DFT results

Within SCAN, Pd substituting for Cu in theta-Al2Cu (I4/mcm) (1 in 8) (remark: doubtful: it includes the strain energy of another functional's geometry) is found to have a substitutional energy of -1.3 eV.
Within DFT (PBEsol), the (100) face of Zn3SeTe2 (Imm2) (4.2 Å film) is found to have a calculated lowest direct band-gap energy E_dir of 2.425 eV.
The (010) face of ordered Ge0.5Sn0.5O2 (Cmmm) (6.6 Å film) was studied in DFT (PBE), where its electron affinity χ equals 6.3 eV.
Within hybrid DFT (HSE06), the (010) face of AuAlC2N4 (C2/m) (7.9 Å film) is found to have a calculated lowest direct band-gap energy E_dir of 3.546 eV.
fluorite CaF2 was studied in hybrid DFT (HSE06), where its calculated bandgap equals 9.5 eV. Measurements on it find a band gap of 12.0 eV.
Within DFT (PBE), the (11-20) face of ordered In0.8Al0.2As (R3m) (6.5 Å film) is found to have a calculated bandgap of 0.5 eV.
A neutral Sn-on-Si antisite (site 2 of 3) in SiSn (Imm2) (30-atom cell) was studied in DFT (LDA), where its average displacement of first-nearest-neighbor atoms away from the defect site equals 0.181 Å and its maximum change in position of a host atom equals 0.185 Å.
A neutral missing B atom in cubic BAs (54-atom cell) was studied in DFT (r2SCAN) (remark: doubtful), where its net magnetic moment of the simulation cell (spin only) equals 0.020 μB and its highest spin magnetic moment among all atomic sites equals 0.001 μB.
Within rVV10, the (001) face of YInN2 (I41/amd) (4.7 Å film) (remark: doubtful: it includes the strain energy of another functional's geometry) is found to have a surface energy per unit area of 1.1 J/m2.
Within DFT (PBE), the (100) face of matlockite PbFCl (4.0 Å film) is found to have a surface energy per unit area of 0.2 J/m2.
Within r2SCAN+SOC, the (101) face of TiSb2 (I4/mcm) (8.7 Å film) (remark: doubtful: it includes the strain energy of another functional's geometry) is found to have a surface energy per unit area of 0.9 J/m2.
Within DFT (LDA), As substituting for S (next to 3 Ti) in TiSnS4 (P-3m1) (under -1.2% of biaxial strain in the (0001) plane, 1 in 16) is found to have a substitutional energy of 2.0 eV.
The (100) face of MgHg2Zn3O6 (C2) (5.1 Å film) was studied in DFT (PBEsol), where its surface energy per unit area equals 0.6 J/m2.
A 2D form of ordered W0.5Mo0.5Se2 (Pmma) (1 layer) was studied in DFT (r2SCAN), where its electron affinity χ equals 3.7 eV.
Zn5HgS4Se2 (Cm) was studied in DFT (PBEsol), where its mean separation ⟨d⟩ between mercury and its 4 closest neighbors equals 2.536 Å and its mean separation ⟨d⟩ between zinc and its 4 closest neighbors equals 2.368 Å.
Within DFT (LDA), a 2D form of rhombohedral MoS2 (1 layer) is found to have a calculated lowest direct band-gap energy E_dir of 1.868 eV.
Nb2CN (P-3m1) (under +2% of biaxial strain in the (0001) plane) was studied in DFT (LDA), where its DOS within ~0.4 eV of E_F equals 0.427 states/eV per atom.
Within MEAM (force field), the (11-20) surface of PdNi (P-6m2) (5.4 Å film) is found to have a surface energy per unit area of 1.6 J/m2.
A sheet of SnGeBi4Te8 (C2/m) (1 layer) was studied in PBE0@PBE, where its electron affinity χ equals 3.8 eV.
Within DFT (PBEsol), HfTiSi2 (P21/m) (remark: doubtful: it includes the strain energy of another functional's geometry) is found to have an E_form of -0.8 eV per atom.
Within DFT (PBEsol), Ba2ZrTiO6 (P4/mmm) is found to have an E_form of -3.3 eV per atom.
RuNbO4 (Cmmm) was studied in optB88-vdW, where its calculated bandgap equals 0.0 eV.
The (100) face of Sr2HfSnO6 (I4/m) (8.7 Å film) was studied in DFT (PBE), where its surface energy per unit area equals 1.1 J/m2.
Within rev-vdW-DF2, a sheet of Hf2S2SeTe (Pm) (2 layers) (remark: doubtful) is found to have an electron affinity χ of 5.2 eV.
Sb substituting for Bi in Au2Bi (Fd-3m) (1 in 8) was studied in DFT (PBEsol) (remark: doubtful), where its DOS within ~0.4 eV of E_F equals 0.222 states/eV per atom.
Within DFT (LDA), a 2D form of 2H-CdI2 (1 layer) is found to have a m_h* (harmonic average over directions) of 0.685 m0.
CsRbZrCl6 (F-43m) was studied in SCAN (remark: doubtful: it includes the strain energy of another functional's geometry), where its E_form equals -2.3 eV per atom.
Within DFT (PBEsol), a neutral missing Si atom (next to 4 Sn) in Sn2SiGe3 (P3m1) (36-atom cell) is found to have a calculated gap between the highest occupied and lowest unoccupied levels of 0.000 eV.
The (010) face of ordered Ge0.25Si0.75C (Cm) (7.1 Å film) was studied in DFT (PBE), where its mean NN distance equals 1.743 Å, its vertical distance between the film's topmost and bottommost nuclei equals 8.392 Å and its separation of the closest pair of atoms equals 1.321 Å.
Within rev-vdW-DF2, the (010) face of Ge3SSeTe (Cm) (8.0 Å film) is found to have a VBM depth below vacuum of 5.1 eV.
Within PET-OMat-S (machine-learned potential), La2Ni4Zn3Ge3 (P6/mmm) is found to have an atomic volume of 17 Å³/atom.
Within DFT (LDA), the (11-20) face of AlCu (R-3m) (7.0 Å film) is found to have a calculated bandgap of 0.0 eV. As measured, bulk AlCu (body-centered orthorhombic) has a band gap of 0 eV (metallic, no gap).